Task: estimate the LAK result for ZrSnSe₄ (space group #65) (at 6 GPa).
Answer: mean density of states in a window of roughly ±0.2 eV centred on E_F 0.091 states/eV per atom

Q: What does DFT (LDA) give for PbSi3C2Ge2 (space group P3m1)?
A: The mean density of states in a window of roughly ±0.2 eV centred on E_F is 0.218 states/eV per atom.

Task: estimate the DFT (PBEsol) result for NiPt₃GeSi₃ (space group #6) (-3.6% biaxial strain in the (010) plane).
Answer: mean density of states in a window of roughly ±0.2 eV centred on E_F 0.292 states/eV per atom

Task: estimate the DFT (r2SCAN) result for B₄AlP₄As (space group #44).
Answer: mean density of states in a window of roughly ±0.2 eV centred on E_F 0.111 states/eV per atom

Q: What does DFT (PBEsol) give for ZrPdTe₂S₂ (space group #10)?
A: The mean density of states in a window of roughly ±0.2 eV centred on E_F is 0.291 states/eV per atom.

Task: estimate the DFT (PBEsol) result for S (space group Pm-3m) (at 4.5 GPa).
Answer: mean density of states in a window of roughly ±0.2 eV centred on E_F 0.424 states/eV per atom and mean Fermi speed 15.41 10⁵ m/s

Task: estimate the AM05 result for AgTl4 (space group Im-3m) (at 2 GPa) (remark: doubtful).
Answer: mean density of states in a window of roughly ±0.2 eV centred on E_F 0.435 states/eV per atom

Task: estimate the DFT (PBE) result for NiO (space group #225) (remark: not the ground state).
Answer: mean density of states in a window of roughly ±0.2 eV centred on E_F 0.258 states/eV per atom, mean Fermi speed 2.344 10⁵ m/s, near-E_F spin polarization 17.32 % and maximum site-projected spin moment 1.631 μ_B
When it is measured, the ordered moment is 1.9 μB (rhombohedrally distorted rocksalt, antiferromagnetic, for Ni, 7.7 K, neutron powder diffraction).

Q: What does DFT (LDA) give for a freestanding sheet of VMoS₄?
A: The mean density of states in a window of roughly ±0.2 eV centred on E_F is 0.506 states/eV per atom.

Task: estimate the r2SCAN+rVV10 result for Sn₂SiC (space group #160) (at 4 GPa).
Answer: mean density of states in a window of roughly ±0.2 eV centred on E_F 0.377 states/eV per atom and mean Fermi speed 7.846 10⁵ m/s

Q: What does optB88-vdW give for LuNi₂B₂C (space group #139)?
A: The mean density of states in a window of roughly ±0.2 eV centred on E_F is 0.502 states/eV per atom.

Q: What does LDA (VWN) give for CuNi (space group #187) (on the lattice of PdNi) (remark: doubtful)?
A: The mean density of states in a window of roughly ±0.2 eV centred on E_F is 1.075 states/eV per atom.

Task: estimate the DFT (r2SCAN) result for Ta₃WC₄ (space group #166).
Answer: mean density of states in a window of roughly ±0.2 eV centred on E_F 0.323 states/eV per atom

Q: What does DFT (PBE) give for V2GaN (space group P63/mmc) (+1% uniaxial strain along [0001])?
A: The mean density of states in a window of roughly ±0.2 eV centred on E_F is 0.792 states/eV per atom, the elastic strain energy is 0.798 meV/atom and the uniaxial normal stress (compression negative) is 1.906 GPa.

Q: What does DFT (r2SCAN) give for Ti (space group #229)?
A: The mean density of states in a window of roughly ±0.2 eV centred on E_F is 2.205 states/eV per atom and the mean Fermi speed is 2.967 10⁵ m/s.

Task: estimate the WC result for ReRu (space group #156) (+3% biaxial strain in the (0001) plane).
Answer: mean density of states in a window of roughly ±0.2 eV centred on E_F 0.764 states/eV per atom

Task: estimate the DFT (PBEsol) result for Li4SnSiAs4 (space group Amm2).
Answer: mean density of states in a window of roughly ±0.2 eV centred on E_F 0.260 states/eV per atom

Task: estimate the WC result for Heusler TaRu₂Al (space group #225).
Answer: mean density of states in a window of roughly ±0.2 eV centred on E_F 0.033 states/eV per atom

Task: estimate the DFT (LDA) result for Fe₅Co₃Ni₂ (space group #123).
Answer: mean density of states in a window of roughly ±0.2 eV centred on E_F 1.127 states/eV per atom, near-E_F spin polarization -63.64 % and maximum site-projected spin moment 2.635 μ_B

Task: estimate the DFT (r2SCAN) result for AgCu₂ (space group #164).
Answer: mean density of states in a window of roughly ±0.2 eV centred on E_F 0.275 states/eV per atom and mean Fermi speed 11.88 10⁵ m/s

Q: What does WC give for a sheet of MoReSe4 (-0.5% biaxial strain in its plane)?
A: The mean density of states in a window of roughly ±0.2 eV centred on E_F is 0.395 states/eV per atom.

Task: estimate the DFT (PBEsol) result for TiMg (space group #123).
Answer: mean density of states in a window of roughly ±0.2 eV centred on E_F 1.061 states/eV per atom, mean Fermi speed 3.128 10⁵ m/s, near-E_F spin polarization -1.12 %, maximum site-projected spin moment 0.705 μ_B and relative energy E_rel vs. the CuPt-type polymorph 29.15 meV/atom

Q: What does GFN1-xTB (tight binding) give for Si₂CGe (space group #160) (+1% uniaxial strain along [0001])?
A: The mean density of states in a window of roughly ±0.2 eV centred on E_F is 0.131 states/eV per atom, the elastic strain energy is 1.216 meV/atom and the uniaxial normal stress (compression negative) is 2.188 GPa.

Task: estimate the AM05+SOC result for simple cubic Ge.
Answer: mean density of states in a window of roughly ±0.2 eV centred on E_F 0.464 states/eV per atom and mean Fermi speed 14.14 10⁵ m/s

Task: estimate the r2SCAN+rVV10 result for IrPt (space group #166).
Answer: mean density of states in a window of roughly ±0.2 eV centred on E_F 1.251 states/eV per atom and mean Fermi speed 5.047 10⁵ m/s

Task: estimate the DFT (LDA) result for CoNi₂Al (space group #166).
Answer: mean density of states in a window of roughly ±0.2 eV centred on E_F 0.974 states/eV per atom, mean Fermi speed 2.891 10⁵ m/s, near-E_F spin polarization -40.22 % and maximum site-projected spin moment 1.566 μ_B

Task: estimate the DFT (r2SCAN) result for Ta₂NbSi₆ (space group #21) (-1.2% uniaxial strain along [010]).
Answer: mean density of states in a window of roughly ±0.2 eV centred on E_F 0.328 states/eV per atom

Task: estimate the r2SCAN+rVV10 result for AlW₃Mo₄ (space group #3).
Answer: mean density of states in a window of roughly ±0.2 eV centred on E_F 0.510 states/eV per atom

Task: estimate the DFT (r2SCAN) result for Hg₃Sb₂ (space group #224) (on the lattice of Cd3Sb2) (remark: doubtful).
Answer: mean density of states in a window of roughly ±0.2 eV centred on E_F 0.393 states/eV per atom

Q: What does DFT (PBE) give for Ti₃Nb₂N₅ (space group #166)?
A: The mean density of states in a window of roughly ±0.2 eV centred on E_F is 0.415 states/eV per atom.

Q: What does DFT (PBEsol) give for Pb2ZnTe3 (space group I4/mmm) (remark: doubtful)?
A: The mean density of states in a window of roughly ±0.2 eV centred on E_F is 0.082 states/eV per atom.

Q: What does LDA (VWN) give for Fe₅Co₂PtNi₂ (space group #123) (at 6 GPa)?
A: The mean density of states in a window of roughly ±0.2 eV centred on E_F is 1.168 states/eV per atom, the near-E_F spin polarization is -71.91 % and the maximum site-projected spin moment is 2.768 μ_B.